Within GGA-PBE, a neutral v$_\text{P}$ center in OP$_2$Si$_2$ (Cmc2$_1$) (30-atom cell) is found to have a mean outward shift of the defect site's first shell of neighbours of -0.355 Å and a largest shift of a host atom of 0.724 Å.
Within optB88-vdW, TiPdSi2 (Pmc21) (remark: doubtful: it includes the strain energy of another functional's geometry) is found to have an energy of formation of -0.39 eV/atom.
Within GGA-PBEsol, Au$_3$Pd$_2$ (100) (C2/m) (4.0 Å film) is found to have a mean distance to the nearest neighbour of 2.740 Å and a distance between the film's outermost nuclei of 2.571 Å.
A Sb$_\text{Ti}$ center (site 2 of 2) in MgMnO$_6$Ti$_2$ (R3) (1 in 8) was studied in GGA-PBE, where its net spin moment of the cell equals 19 μB and its largest spin moment on one atom equals 4.319 μB.
niobium phosphide (110) (I4$_1$md) (8.2 Å film) was studied in GGA-PBEsol, where its work function equals 4.00 eV.
A neutral Ge$_\text{Si}$ center in GeSi (Pmma) (under +3% of biaxial strain in the (010) plane ({110} on the underlying cubic axes), 32-atom cell) was studied in GGA-PBEsol, where its calculated gap between filled and empty levels equals 0.000 eV.
Within PET-OMAD-S (machine-learned potential), LiZn (001) (Fd$\bar{3}$m) (5.9 Å film) is found to have a surface energy of 0.93 J/m2.
Within GGA-PBEsol, a neutral v$_\text{N}$ center (next to 3 Ge and 1 Mg) in magnesium germanium nitride (R3m) (28-atom cell) is found to have a calculated widest gap near the Fermi level of 0.676 eV and a calculated gap between filled and empty levels of 0.000 eV. Experiment gives MgGeN2 (Pna21) a band gap of 4.28 eV (film, optical transmittance).
CGeSiSn (11$\bar{2}$0) (R3m) (7.5 Å film) was studied in GGA-PBE, where its ionization energy equals 4.48 eV.
Within GGA-PBEsol, the (0001) surface of hcp Rh (P63/mmc) (6.5 Å film) is found to have a surface energy of 2.39 J/m2.
Within PET-OMat-S (machine-learned potential), a neutral v$_\text{Ga}$ center (next to 4 P) in As$_2$Ga$_6$P$_3$Sb (P3m1) (36-atom cell, from the pure elements) is found to have a defect formation energy of 3.63 eV.
The (11-20) surface of Hg2SeTe (P3m1) (6.7 Å film) was studied in GGA-PBEsol, where its surface energy equals 0.14 J/m2.
Within GGA-PBEsol, Ni$_4$TiW (100) (C2/m) (7.7 Å film) is found to have a density of states within about 0.2 eV of the Fermi level of 1.077 states/eV per atom.
hexagonal cadmium telluride (11$\bar{2}$0) (11.6 Å film) was studied in PBEsol+D3(BJ), where its ionization energy equals 5.36 eV. Experiment gives CdTe (F-43m) an ionisation energy of 5.8 eV.
The (001) surface of CsBSe3 (P21/c) (8.9 Å film) was studied in GGA-PBEsol, where its surface energy equals 0.27 J/m2.
Within HSE06@PBE, AlGaN$_2$ (100) (Pmn2$_1$) (6.3 Å film) is found to have an ionization energy of 6.77 eV.
Co$_3$Mn$_2$Ni$_3$ (P$\bar{4}$m2) was studied in GGA-PBE, where its density of states within about 0.4 eV of the Fermi level equals 1.370 states/eV per atom, its spin polarisation near the Fermi level equals 8.19 % and its largest spin moment on one atom equals 2.901 μB.
Within rev-vdW-DF2, YAl2 (Fd-3m) (remark: doubtful) is found to have a density of states within about 0.4 eV of the Fermi level of 0.498 states/eV per atom.
The (100) surface of CaMn2Ge2 (I4/mmm) (3.9 Å film) was studied in GGA-PBEsol, where its mean distance to the nearest neighbour equals 2.517 Å, its distance between the film's outermost nuclei equals 2.446 Å and its shortest distance between two atoms equals 2.387 Å.
An Al$_\text{Si}$ center (site 1 of 5) in Ge$_7$Si$_5$ (R3) (1 in 10) was studied in GFN1-xTB (tight binding), where its calculated gap between filled and empty levels equals 0.000 eV.
The (100) surface of BaCdPF (P4/nmm) (8.7 Å film) was studied in GGA-PBE, where its electron affinity equals 2.55 eV.
Within GGA-PBEsol, Al$_3$Ga$_2$InP$_6$ (Cm) is found to have a static permittivity of 11.8.
Heusler MnNi$_2$Sb (Fm$\bar{3}$m) was studied in GGA-PBEsol, where its density of states within about 0.4 eV of the Fermi level equals 0.576 states/eV per atom, its spin polarisation near the Fermi level equals -10.16 % and its largest spin moment on one atom equals 3.449 μB.
LuO$_7$Sc$_2$Ta (C222$_1$) was studied in MACE-MPA-0 (machine-learned potential), where its shear modulus (Hill average) equals 89.38 GPa, its Young's modulus (Hill average) equals 225.1 GPa, its highest zone-centre vibration of the computed cell equals 888.2 cm⁻¹, its energy of mixing from Lu3TaO7 and Sc3TaO7 in the C2221 structure equals -20.42 meV/atom, its Poisson's ratio (Hill average) equals 0.259 and its longitudinal speed of sound in a polycrystal equals 6.261 km/s.